[LDA] VNiGe [P21/m], (001) surface, 13.4 Å film: DOS near EF (about ±0.2 eV) = 0.785 states/eV per atom
[HSE06] Al4AsSb3(11-20) [#156], thickness t = 10.6 Å: surface formation energy = 0.54 J/m^2
[TM] PbLa2I2 [#164]: calculated E_gap (HOMO-LUMO) = 0.152 eV
[PBEsol] CuAu2Pd5 [#55], neutral Pd-site vacancy (site 3 of 3), relative to the pure elements, supercell of 32 atoms: E_f = 1.32 eV
[HSE06] Sc2GeS(10-10) [#166], thickness t = 5.4 Å: calculated VBM–CBM gap = 0.00 eV
[PET-OMat-S (machine-learned potential)] YSb4Te7 [#164], substitutional Sn on the Sb site (3-fold site), 1 in every 12 substituted (remark: doubtful: it includes the strain energy of another functional's geometry): energy of substitution = -1.07 eV
[LDA] Cu4NiPt4(001) [#139], thickness t = 3.7 Å: DOS near EF (about ±0.2 eV) = 1.236 states/eV per atom, spin polarization around the Fermi energy = -41.15 %, largest on-site spin moment = 0.875 Bohr magnetons
[PBEsol] CeIrIn5 [P4/mmm]: DOS near EF (about ±0.4 eV) = 1.130 states/eV per atom, spin polarization around the Fermi energy = 38.28 %, largest on-site spin moment = 0.588 Bohr magnetons
[PBEsol] Ni4Co4Mn(100) [#139], thickness t = 14.8 Å: magnetization M = 1.34 Bohr magnetons per atom
[r²SCAN] FeSb2 [Pnnm] (remark: doubtful: the gap is so narrow that the bands may be crossed or inverted): calculated minimum direct energy gap = 0.340 eV; vs measured: smallest direct gap 0.13 eV (marcasite, optical conductivity)
[r²SCAN] ZnFe(110) [#123], thickness t = 10.7 Å: average nearest-neighbor distance ⟨dNN⟩ = 2.511 Å, geometric slab thickness excluding atomic radii = 9.092 Å, minimum interatomic distance = 2.446 Å
[r²SCAN] ThK4O4 [#12]: lattice parameter along the a axis = 12.83 Å, b lattice parameter = 3.754 Å, unit-cell parameter c = 9.108 Å
[r2SCAN+D3(BJ)] Al2Ir2La(100) [#129], thickness t = 10.7 Å: electron work function = 3.92 eV
[HSE06] Hg4SSe2Te [I-42m], neutral Hg-on-Se antisite, 32-atom cell, from the pure elements (remark: doubtful: it includes the strain energy of another functional's geometry): E_f = 2.19 eV
[r²SCAN] La5Tl3 [C2/c], neutral Tl interstitial, 32-atom cell, Tl-rich: E_f = 0.64 eV
[r²SCAN] Ag2GeS2Te [Imm2], (010) surface, 17.8 Å film: E_vac − E_VBM = 5.18 eV
[PBEsol] Al3Ru2Mg [#123] (remark: doubtful): DOS near EF (about ±0.4 eV) = 0.292 states/eV per atom
[PET-OMat-S (machine-learned potential)] Sn9Ge3Si8 [C2]: volume per atom = 27.6 Å3/atom
[PBEsol] FeGaN2 [#115] (remark: doubtful: the cell and its end members may not have kept one structure): mixing enthalpy with respect to F-43m GaN and F-43m FeN = 333.6 meV per atom
[r²SCAN] Ru5Ti4Ge(101) [#123], thickness t = 6.0 Å: average nearest-neighbor distance ⟨dNN⟩ = 2.449 Å, geometric slab thickness excluding atomic radii = 5.067 Å, minimum interatomic distance = 2.385 Å
[MS0] CoBaF6 [#166]: magnetization M = 0.53 Bohr magnetons per atom
[PBEsol] Li2NiO2 [P-3m1], (0001) surface, 14.8 Å film: surface formation energy = 0.43 J/m^2
[SevenNet-0 (machine-learned potential)] LaAl3O6 [C2/c], Hf substituting for La, 1 in 4: energy of substitution = 1.48 eV
[BEEF-vdW] Ca6O5F [#12], substitutional Se on the O site (site 3 of 3), 1 in every 15 substituted: DOS near EF (about ±0.4 eV) = 0.216 states/eV per atom
[HSE06+D3] Sn2ZnO3 [Pmmn], sheet, 1 layer: EA = 2.26 eV
[r2SCAN+D3(BJ)] CaPtAl2 [R3m], Hf substituting for Ca, 1 in 8: DOS near EF (about ±0.4 eV) = 0.388 states/eV per atom
[HLE17] Hf2Sb [#139]: DOS near EF (about ±0.2 eV) = 0.876 states/eV per atom, Fermi-surface average of vF = 3.042 10⁵ m/s
[SCAN] antifluorite Li2S(110) [#225], thickness t = 22.1 Å: E_vac − E_VBM = 5.71 eV
[HSE03] Ge9C(010) [#8], thickness t = 5.8 Å (remark: doubtful: it includes the strain energy of another functional's geometry): surface formation energy = 1.00 J/m^2
[PET-MAD-S 1.6 (machine-learned potential)] GaZn3Ba [#107], neutral Zn-site vacancy (4-fold site), relative to the pure elements, supercell of 25 atoms: E_f = 0.70 eV
[PET-OMat-S (machine-learned potential)] Al7BSb8 [#44]: volume per atom = 30.2 Å3/atom
[MS-B86bl] Zn2IrSr(11-20) [#166], thickness t = 4.3 Å: electron work function = 2.91 eV